{"compound": "KMg4SbBi2", "space_group": "P4/mmm", "system": "+0.8% uniaxial strain along [001]", "method": "LDA (VWN)", "computed direct band gap [eV]": 0.683}
{"compound": "GaAs", "space_group": "P42/mnm", "system": "+3.6% biaxial strain in the (001) plane", "experiment": "unstrained GaAs (F-43m): band gap = 1.42 eV (300 K, bulk)", "method": "GW (G0W0@HSE06)", "computed direct band gap [eV]": 1.089}
{"compound": "CaCd₂O₃", "space_group": "P3̄m1, trigonal", "method": "N12-SX", "computed direct band gap [eV]": 2.292}
{"compound": "Be₃MgSeTe₃", "space_group": "R3m, rhombohedral", "system": "-2.4% strain applied along the [0001] axis", "method": "mBJ", "computed direct band gap [eV]": 2.503}
{"compound": "AgAlTe₂", "space_group": "I4̄2d, tetragonal", "system": "+0.8% strain applied along the [110] axis", "experiment": "unstrained AgAlTe2 (chalcopyrite, I-42d): band gap = 2.27 eV (300 K)", "method": "HSE06", "computed direct band gap [eV]": 2.041}
{"compound": "KIn₂F₇", "space_group": "Cmmm, orthorhombic", "method": "ωB97X", "computed direct band gap [eV]": 11.25}
{"compound": "YSc₄InN₆", "space_group": "Pmmm, orthorhombic", "method": "HSE06", "computed direct band gap [eV]": 1.485}
{"compound": "BeCd₃S₂Se₂", "space_group": "R3m, rhombohedral", "system": "+1% (101̄0) biaxial strain, out-of-plane dimension fixed", "method": "HSE06", "computed direct band gap [eV]": 1.732}
{"compound": "TlAsS2", "space_group": "R3m", "experiment": "TlAsS2 (lorandite, P21/c): band gap = 1.8 eV", "method": "HSE06", "computed direct band gap [eV]": 1.542}
{"compound": "In3AlP3Sb", "space_group": "Cm", "system": "on the lattice of Ga3AlP3Sb", "method": "DD-r²SCANH", "computed direct band gap [eV]": 1.455}
{"compound": "InSiCN", "space_group": "P3m1, trigonal", "method": "r2SCAN", "computed direct band gap [eV]": 1.929}
{"compound": "GaCl", "space_group": "Cmcm, orthorhombic", "system": "+1.6% strain applied along the [001] axis", "method": "B1WC", "computed direct band gap [eV]": 0.988}
{"compound": "SrPb₂O₂I₂", "space_group": "C2/m, monoclinic", "system": "+2% biaxial strain parallel to (001)", "method": "HSE06", "computed direct band gap [eV]": 3.433}
{"compound": "MgSnN₂", "space_group": "I4̄2d, tetragonal", "experiment": "MgSnN2 (alloy, Fm-3m): band gap = 2.3 eV", "method": "HSE06", "computed direct band gap [eV]": 2.191}
{"compound": "CdSbP", "space_group": "I2₁2₁2₁, orthorhombic", "system": "at the lattice parameters of CdAsP", "method": "r2SCAN", "computed direct band gap [eV]": 1.121}
{"compound": "SnPtS₃Se", "space_group": "Cm, monoclinic", "system": "+2% strain applied along the [001] axis", "method": "r²SCAN+D3(BJ)", "computed direct band gap [eV]": 1.265}
{"compound": "Ag2SeI4", "space_group": "I4/m", "method": "r²SCANh", "computed direct band gap [eV]": 2.278}
{"compound": "AlSiP", "space_group": "P3m1, trigonal", "system": "uniaxially strained by -4.5% along [0001], zero transverse strain", "method": "DD-PBE0", "computed direct band gap [eV]": 2.039}
{"compound": "stannite Cu₂CdSnTe₄", "system": "uniaxially strained by +1.6% along [001], zero transverse strain", "method": "revPBE0", "computed direct band gap [eV]": 1.326, "strain-induced change in total energy [meV/atom]": 1.450, "uniaxial stress (tension positive) [GPa]": 0.930}
{"compound": "Na₃SeF", "space_group": "Pm3̄m, cubic", "method": "HSE06", "computed direct band gap [eV]": 3.376}
{"compound": "Al₂S₂Se", "space_group": "Cc, monoclinic", "method": "r2SCAN", "computed direct band gap [eV]": 3.462}
{"compound": "Bi3S3O2", "space_group": "I4/mmm", "system": "+3% uniaxial strain along [100], other dimensions held", "method": "HISS", "computed direct band gap [eV]": 1.001}
{"compound": "RuSbAs", "space_group": "Pmn2₁, orthorhombic", "method": "PBEsol", "computed direct band gap [eV]": 0.715}
{"compound": "Mg₄SnSe₅", "space_group": "Immm, orthorhombic", "method": "HSE06", "computed direct band gap [eV]": 1.679, "directionally averaged hole effective mass (harmonic mean) [m_e]": 0.222}
{"compound": "ZnHgC₄N₄Se₃S", "space_group": "P1, triclinic", "method": "GW (G0W0@HSE06)", "computed direct band gap [eV]": 4.930}
{"compound": "Pb2BiNbO6", "space_group": "C2/m", "system": "on the lattice of Ba2BiNbO6", "method": "LDA", "computed direct band gap [eV]": 1.795}
{"compound": "high-temperature hexagonal BaAl₂O₄", "system": "strained +5.4% in shear between [11̄00] and [0001]", "experiment": "unstrained BaAl2O4 (P63): band gap = 5.8 eV (approximate)", "method": "optB88-vdW", "computed direct band gap [eV]": 4.234}
{"compound": "Ca3Tl3SeS2Cl3", "space_group": "Cm", "system": "+2% uniaxial strain along [100], other dimensions held", "method": "DD-r²SCANH", "computed direct band gap [eV]": 4.287}
{"compound": "Ba4SiGeO4Se4", "space_group": "Pm", "method": "HSE06", "computed direct band gap [eV]": 3.143}
{"compound": "ZrSn₃S₇Se", "space_group": "P3m1, trigonal", "method": "r²SCAN50", "computed direct band gap [eV]": 4.423}
{"compound": "InGa2BN4", "space_group": "Pm", "method": "LDA", "computed direct band gap [eV]": 1.108}
{"compound": "hexagonal GaP", "experiment": "GaP (P63mc): band gap = 2.19 eV (nanostructure, film, 10 K, photoluminescence excitation)", "method": "RS-DDH", "computed direct band gap [eV]": 2.088}